Computed values

compound & space group & case & theory & remark & ionization energy [eV] & experiment \\
\hline
AlIn4P4As (11-20) surface & No. 160 & thickness t = 6.2 Å & MS2 & - & 5.4 & - \\
theta-aluminum(III) oxide (001) surface & - & thickness t = 22.0 Å & PBEsol+D3 & - & 6.7 & - \\
antiferrodistortive strontium titanium trioxide (100) surface & - & thickness t = 5.6 Å & PBE & - & 5.4 & SrTiO3 (cubic perovskite, Pm-3m): ionisation energy = 7.5 eV ((001) face, photoelectron spectroscopy) \\
arsenous iodide & - & 2D form & r2SCAN & - & 6.3 & - \\
Al5PAs3Sb & Imm2 & (010) surface, 4.1 Å film & HSEsol & - & 5.6 & - \\
AuLuGe (11-20) surface & No. 186 & thickness t = 8.7 Å & PBE & - & 3.7 & - \\
Ga2BaAs2 (010) surface & No. 14 & thickness t = 10.1 Å & PBE & - & 4.0 & - \\
In2SeS & No. 160 & 2D form, thickness of 2 layers & PBEsol+D3(BJ) & doubtful & 6.0 & - \\
GaInNAs (11-20) surface & No. 156 & thickness t = 7.5 Å & PBEsol & - & 5.1 & - \\
Zn2HgCdS4 (010) surface & No. 8 & thickness t = 9.9 Å & PBEsol & - & 5.9 & - \\
BiSb3Te6 & - & 2D form & PBEsol & - & 5.1 & - \\
gallium(III) phosphate (100) surface & No. 82 & thickness t = 9.9 Å & PBEsol & - & 8.5 & - \\
W2Se3Te & No. 31 & 2D form, 1-layer slab & rev-vdW-DF2 & doubtful & 5.0 & - \\
Ge2SeTe & Pmc21 & sheet, 1 layer & rev-vdW-DF2 & - & 4.5 & - \\
Rb2ClI & P4/mmm & (110) surface, 8.8 Å film & HSE06@PBE & - & 5.9 & - \\
rock-salt scandium(III) nitride (001) surface & - & thickness t = 20.3 Å & HSE03 & - & 4.0 & - \\